## Ca/Hf co-doped rocksalt Al0.67Sc0.33N with 4.17% Ca and 4.17% Hf on the cation sites, fully relaxed Al28Sc16Hf2Ca2N48 supercell, one special quasi-random structure
PBEsol results
remark: not checked against measurements
a-axis length: 4.270 Å

## polar orthorhombic (Pca21) Hf0.5Zr0.5O2 with Se on 1.56% of the anion sites, fully relaxed Hf16Zr16O63Se supercell, one special quasi-random structure
r²SCAN+rVV10 results
remark: not checked against measurements
a-axis length: 5.263 Å
unit-cell parameter b: 5.070 Å
lattice constant c: 5.089 Å

## AlN:Zn,Hf (16.7 and 16.7 cat%, respectively), layered hexagonal structure with the layers fixed flat, wz (0001) in-plane lattice, ε∥ = +3%, 1 SQS, Al32Zn8Hf8N48
PBEsol results
remark: not checked against measurements
a-axis length: 3.315 Å
lattice constant c: 4.441 Å

## rock salt Zn0.67Mg0.33O with S on 2.08% of the anion sites, fully relaxed Zn32Mg16O47S supercell, one special quasi-random structure
LDA results
remark: not checked against measurements
a-axis length: 4.216 Å

## (Al, H) co-doped rutile TiO2 (1 Ti-site Al and 1 interstitial H in 8 f.u.), most energetically favorable configuration examined, (101) film epitaxially constrained to the RuO2 lattice, symmetry P1, ideal rutile parent-cell axes
PBEsol results
remark: not checked against measurements; for one orientation of the dopants; the film keeps a shear from its dopants' order
unit-cell dimension a: 4.663 Å
b lattice parameter: 4.407 Å
lattice parameter c: 2.944 Å

## MoCo2B4 (space group Immm, #71)
PBEsol results
unit cell dimension a: 3.0055 Å
b-axis lattice constant: 3.0304 Å
lattice parameter c: 12.3468 Å
expt.: a = 3.013, b = 3.072, c = 12.524 Å (single crystal, 293 K, single-crystal X-ray diffraction, on the paper's own axes)

## polar orthorhombic (Pca21) Hf0.5Zr0.5O2 with Al on 3.12% of the cation sites and H on 1.56% of the anion sites, fully relaxed Zr16Hf15AlO63H supercell, one special quasi-random structure
r²SCAN results
remark: not checked against measurements
a-axis length: 5.265 Å
unit-cell parameter b: 5.037 Å
lattice constant c: 5.061 Å

## rutile TiO2 with 1 Mg for Ti and 1 O vacancy in 8 formula units, lowest arrangement found, (101) film clamped to the lattice of RuO2, space group P1, the ideal rutile cell's axes
PBEsol results
remark: not checked against measurements; for one orientation of the dopants; the film keeps a shear from its dopants' order
unit-cell dimension a: 4.619 Å
b lattice parameter: 4.467 Å
lattice parameter c: 2.992 Å

## WSe2 (space group P6_3/mmc, #194), 2H-type stacking
rev-vdW-DF2 results
unit cell dimension a: 3.304 Å
lattice parameter c: 13.230 Å

## Mg/W co-doped rocksalt GaN with 12.5% Mg and 4.17% W on the cation sites, fully relaxed Ga40Mg6W2N48 supercell, one special quasi-random structure
LDA results
remark: not checked against measurements
a-axis length: 4.210 Å

## AlN:In,La (8.33 and 8.33 cat%, respectively), layered hexagonal structure with the layers fixed flat, fully relaxed Al40In4La4N48 supercell, one special quasi-random structure
r²SCAN+rVV10 results
remark: not checked against measurements
a-axis length: 3.393 Å
lattice constant c: 4.434 Å

## Zn/Ge co-doped rocksalt GaN with 8.33% Zn and 8.33% Ge on the cation sites, fully relaxed Ga40Zn4Ge4N48 supercell, one special quasi-random structure
LDA results
remark: not checked against measurements
a-axis length: 4.187 Å

## zinc blende Al0.67Sc0.33N with C on 2.08% of the anion sites and O on 2.08% of the anion sites, fully relaxed Al32Sc16CN46O supercell, one special quasi-random structure
r²SCAN+rVV10 results
remark: not checked against measurements
a-axis length: 4.533 Å

## perovskite BaTiO3 with 6 Sr for Ba and 6 Hf for Ti in 8 formula units, one quasi-random cell, stress-free, space group Cc, pseudocubic axes a ≤ b ≤ c
r²SCAN+rVV10 results
remark: not checked against measurements
unit-cell dimension a: 4.056 Å
b lattice parameter: 4.056 Å
lattice parameter c: 4.066 Å
volume per formula unit: 66.89 Å3
largest departure of a unit-cell angle from 90°: 0.1 degrees

## zinc blende GaN with Mg on 12.5% of the cation sites and Ge on 12.5% of the cation sites, stress-free, one quasi-random Ga36Mg6Ge6N48 cell
PBEsol results
remark: not checked against measurements
a-axis length: 4.514 Å

## layered hexagonal (held flat) Zn0.67Mg0.33O with Ga on 8.33% of the cation sites and compensating vacancies on 4.17% of the cation sites, stress-free, one quasi-random Zn26Mg16Ga4O48 cell
r²SCAN results
remark: not checked against measurements
a-axis length: 3.433 Å
lattice constant c: 4.344 Å

## Na/Ta co-doped SrTiO3 perovskite (4 Na replacing Sr and 4 Ta replacing Ti per 8 f.u.), P1, one SQS, σij = 0, pseudocubic frame with a ≤ b ≤ c
PBEsol results
remark: not checked against measurements
unit-cell dimension a: 3.882 Å
b lattice parameter: 3.908 Å
lattice parameter c: 3.935 Å
volume per formula unit: 59.70 Å3

## h-BN-like ZnO with 8.33% Co substitution on the cation sublattice, layers constrained to be planar, fully relaxed Zn44Co4O48 supercell, one special quasi-random structure
PBEsol results
remark: not checked against measurements
a-axis length: 3.409 Å
lattice constant c: 4.475 Å

## zinc blende GaN with Zn on 25% of the cation sites and W on 8.33% of the cation sites, stress-free, one quasi-random Ga32Zn12W4N48 cell
PBEsol results
remark: not checked against measurements
a-axis length: 4.543 Å

## PtAl2 (space group Fm-3m, #225), fluorite type, p = 4 GPa (hydrostatic)
RPBE results
unit cell dimension a: 5.917 Å
expt.: PtAl2 (fluorite, Fm-3m) at ambient pressure: a = 5.91 Å (298 K)

## zinc blende GaN co-doped with 25% Be and 25% Si on the cation sites, fully relaxed Ga24Be12Si12N48 supercell, one special quasi-random structure
r²SCAN+rVV10 results
remark: not checked against measurements
a-axis length: 4.282 Å

## Ba-doped rock-salt CaO (1 Ba replacing Ca in 16 formula units), stress-free, space group Im-3m, pseudocubic axes a ≤ b ≤ c
LDA results
remark: not checked against measurements
unit-cell dimension a: 4.762 Å
b lattice parameter: 4.762 Å
lattice parameter c: 4.762 Å
volume per formula unit: 27.00 Å3

## rock-salt MgO with 8 Be for Mg in 16 formula units, lowest arrangement found, stress-free, space group I41/a, pseudocubic axes a ≤ b ≤ c
LDA results
remark: not checked against measurements; the rock-salt cell is probably only metastable; the rock-salt cell is far from its ideal form
unit-cell dimension a: 3.953 Å
b lattice parameter: 4.246 Å
lattice parameter c: 4.246 Å
volume per formula unit: 17.82 Å3

## wurtzite Al0.67Sc0.33N with Ca on 8.33% of the cation sites and Ti on 8.33% of the cation sites, stress-free, one quasi-random Al24Sc16Ti4Ca4N48 cell
LDA results
remark: not checked against measurements
a-axis length: 3.357 Å
lattice constant c: 4.794 Å

## layered hexagonal (held flat) GaN with Zn on 8.33% of the cation sites and Hf on 8.33% of the cation sites, clamped to the wurtzite phase's (0001) plane at +2% biaxial strain, one quasi-random Ga40Zn4Hf4N48 cell
LDA results
remark: not checked against measurements
a-axis length: 3.257 Å
lattice constant c: 4.804 Å

## zinc blende AlN co-doped with 12.5% Ca and 12.5% Sn on the cation sites, fully relaxed Al36Ca6Sn6N48 supercell, one special quasi-random structure
r²SCAN+rVV10 results
remark: not checked against measurements
a-axis length: 4.538 Å

## polar orthorhombic (Pca21) ZrO2 with Al on 12.5% of the cation sites and compensating vacancies on 3.12% of the O sites, with the dopants filling adjacent cation planes in turn, normal to the polar phase's c axis, stress-free, Zr28Al4O62 cell
r²SCAN results
remark: not checked against measurements; the polar phase is strongly distorted
a-axis length: 5.275 Å
unit-cell parameter b: 5.045 Å
lattice constant c: 5.059 Å

## polar orthorhombic (Pca21) Hf0.5Zr0.5O2 with Mg on 6.25% of the cation sites and Ta on 12.5% of the cation sites, stress-free, one quasi-random Hf13Zr13Ta4Mg2O64 cell
HSE06 results
remark: not checked against measurements
a-axis length: 5.248 Å
unit-cell parameter b: 5.015 Å
lattice constant c: 5.054 Å

## zinc blende Al0.67Sc0.33N co-doped with 4.17% Mg and 4.17% Hf on the cation sites, fully relaxed Al28Sc16Hf2Mg2N48 supercell, one special quasi-random structure
r²SCAN+rVV10 results
remark: not checked against measurements
a-axis length: 4.568 Å

## anatase TiO2:Y,Sb (1 Y and 1 Sb at Ti sites, 16-formula-unit cell), most favorable arrangement found, C2 symmetry, no external stress, a ≤ b in the ideal anatase frame
r²SCAN+rVV10 results
remark: not checked against measurements
unit-cell dimension a: 3.809 Å
b lattice parameter: 3.809 Å
lattice parameter c: 9.722 Å
volume per formula unit: 35.26 Å3
largest departure of a unit-cell angle from 90°: 0.1 degrees

## (001)-stacked superlattice of perovskite-structured SrTiO3 and CaTiO3, 3/1 layers, relaxed at zero stress, Pmc2₁, referred to pseudocubic axes, a ≤ b
r²SCAN+rVV10 results
remark: not checked against measurements
unit-cell dimension a: 3.884 Å
b lattice parameter: 3.884 Å
lattice parameter c: 3.869 Å
volume per formula unit: 58.37 Å3
mean bridging-anion bond angle between neighbouring octahedra: 166.2 degrees
largest departure of a unit-cell angle from 90°: 0.1 degrees

## ZnO:Na (layered hexagonal, planarity enforced, Na = 8.33% of cations, compensating V_O = 4.17% of O sites), fully relaxed Zn44Na4O46 supercell, one special quasi-random structure
PBEsol results
remark: not checked against measurements
a-axis length: 3.451 Å
lattice constant c: 4.461 Å